Within hybrid DFT (HSE06), Al2BaO4 in P6322, no. 182 (uniaxial [1-100] strain of -1.5%) is found to have a calculated direct gap Eg,dir of 5.798 eV, a total energy per atom referenced to zero strain of 1.236 meV per atom and a uniaxial stress σ (positive in tension) of -1.776 GPa. As measured, unstrained Al2BaO4 (P63) has a band gap of 5.8 eV (approximate).
Ba2Br6Sr in P-62m, no. 189 was studied in DFT (PBEsol), where its bulk elastic modulus equals 34 GPa.
CuMg3Si2Y3 in P-62m, no. 189 was studied in OFR2, where its D(E) averaged from about 0.2 eV below to about 0.2 eV above EF equals 0.290 states/eV per atom.
CoPd5 in P-62m, no. 189 (+2.25% (10-10) biaxial strain, out-of-plane dimension fixed) was studied in MS-B86bl (remark: doubtful: the cells may be in different spin or electronic states, so their differences needn't come from the stated change), where its magnetization M equals 0.66 μB per atom.
Nb2S in P4/nmm, no. 129 (uniaxial [110] strain of +1%) was studied in r²SCAN+D3(BJ), where its D(E) averaged from about 0.2 eV below to about 0.2 eV above EF equals 0.621 states/eV per atom, its total energy per atom referenced to zero strain equals 1.536 meV per atom and its uniaxial stress σ (positive in tension) equals 2.835 GPa.
Within HISS, ordered In2S0.5Se0.5Te2 in Pm, no. 6 (keeping the Sb4SSeTe4 lattice) is found to have a calculated bandgap energy of 0.44 eV.
Within DFT (r2SCAN), ordered Mg0.25Zn0.75S in P-43m, no. 215 ((001) plane strained biaxially by -4.5%) is found to have a calculated direct gap Eg,dir of 2.959 eV. Experiment gives Mg0.25Zn0.75S (alloy, P63mc) a band gap of 3.95 eV (film, 300 K, optical transmission).
Within DD-RSH-CAM, Lu4N2O3 in C2/m, no. 12 (keeping the La4N2O3 lattice) is found to have a calculated bandgap energy of 3.20 eV.
Ag2BaF8Ti in P2/m, no. 10 (P = 8 GPa) was studied in DFT (r2SCAN) (remark: without LO-TO splitting), where its highest optical phonon frequency at Γ equals 618 cm^-1.
AlAs3Ga2 in I-4m2, no. 119 (P = 1.5 GPa) was studied in HSE03, where its calculated direct gap Eg,dir equals 1.738 eV.
Within DFT (PBEsol), AuBa2Cu in Fm-3m, no. 225 (remark: without LO-TO splitting) is found to have a highest optical phonon frequency at Γ of 90 cm^-1.
IrRu2Si3 in P4/mmm, no. 123 was studied in PET-OMat-S (machine-learned potential), where its cell volume per atom equals 13.0 A^3/atom.
Within DFT (PBEsol), InSc2Zr in Pmmm, no. 47 is found to have a longitudinal wave speed cL in a polycrystal of 4.752 km s⁻¹, a transverse elastic wave velocity in the polycrystal of 2.647 km s⁻¹ and an elastic Debye temperature θD of 312.6 K.
ordered MoSSe0.5Te0.5 in Cm, no. 8 ((100) plane strained biaxially by +1%) was studied in r²SCAN+D3(BJ), where its calculated bandgap energy equals 0.66 eV.
Within DFT (PBEsol), SZr in P4/nmm, no. 129 ((110) plane strained biaxially by +0.8%) is found to have a cell volume per atom of 17.5 A^3/atom. When unstrained SZr (P4/nmm) is measured, the volume is 19.88 Å³/atom (diffraction).
Al2CoCu in P4/mmm, no. 123 was studied in DFT (LDA), where its calculated bandgap energy equals 0.00 eV.
C6Si5Sn in P-4m2, no. 115 was studied in DFT (r2SCAN), where its unit cell dimension a equals 3.154 Å, its unit-cell edge length c equals 13.47 Å, its density equals 4.103 g/cm^3 and its average nearest-neighbor distance ⟨dNN⟩ equals 1.917 Å.
Within hybrid DFT (HSE06), BaPdCdGa in R3m (-1% uniaxial strain along [0001]) is found to have a calculated bandgap energy of 0.00 eV.
Within PET-OMat-S (machine-learned potential), monoclinic Cu2GeS3 ((001) plane strained biaxially by -1.5%) is found to have a frequency of the lowest Γ-point optical mode (negative values denote imaginary frequencies) of 59.02 cm^-1.
ordered Mg0.25Cd0.25Zn0.5S in P-42m, no. 111 ((001) plane strained biaxially by +2%) was studied in PET-OMAD-S (machine-learned potential), where its frequency of the lowest Γ-point optical mode (negative values denote imaginary frequencies) equals 68.41 cm^-1.
Cu2Pt3 in P-3m1, no. 164 was studied in hybrid DFT (HSE06), where its D(E) averaged from about 0.2 eV below to about 0.2 eV above EF equals 0.649 states/eV per atom.
ScZrCoZn in P4mm (+3% shear strain between [001] and [100]) was studied in DFT (r2SCAN), where its magnetization M equals 0.20 μB per atom.
zinc-blende CdS in F-43m (+2.25% shear strain between [001] and [110]) was studied in DFT (r2SCAN), where its mean clamped-ion dielectric constant equals 5.501 and its orientationally averaged refractive index in the long-wavelength limit equals 2.345. When unstrained CdS (hawleyite, F-43m) is measured, the refractive index is 2.5 (at 589 nm). When unstrained CdS (zincblende, F-43m) is measured, the electronic permittivity is 5.27.
Within DFT (LDA), ordered Cd0.25Zn0.75Se in P-4m2, no. 115 ((110) plane strained biaxially by +1.5%) (remark: without LO-TO splitting) is found to have a highest optical phonon frequency at Γ of 236 cm^-1.
Co2CsP2 in I4/mmm, no. 139 was studied in DFT (PBEsol) (remark: without LO-TO splitting), where its highest optical phonon frequency at Γ equals 400 cm^-1.
Within PET-OMat-S (machine-learned potential), CN3TaW3 in Pmm2, no. 25 is found to have a bulk elastic modulus of 362 GPa.
Ga4AlN2Sb3 in R3m was studied in DFT (r2SCAN), where its frequency of the lowest Γ-point optical mode (negative values denote imaginary frequencies) equals 34.93 cm^-1.
AgCl4H2Rb in I222, no. 23 was studied in DFT (PBEsol), where its cell volume per atom equals 23.4 A^3/atom.
Within hybrid DFT (HSE06), B4MoZn in Immm, no. 71 is found to have a frequency of the lowest Γ-point optical mode (negative values denote imaginary frequencies) of 77.62 cm^-1.
CaTaIr in P4/nmm was studied in DFT (r2SCAN), where its basal-plane ρe-ph at 300 K equals 12.15 μΩ cm, its phonon contribution to the c-axis resistivity at 300 K equals 68.42 μΩ cm, its electron-phonon coupling strength λ equals 0.224 and its electron mean free path at 300 K equals 10.17 nm.
O6Pb2ScTa in Amm2, no. 38 was studied in RS-DDH, where its calculated bandgap energy equals 4.14 eV.
Within PET-OMAD-S+D3(BJ) (machine-learned potential), ordered Ba0.75Ca0.25Te in P4/mmm, no. 123 is found to have a frequency of the lowest Γ-point optical mode (negative values denote imaginary frequencies) of 27.28 cm^-1.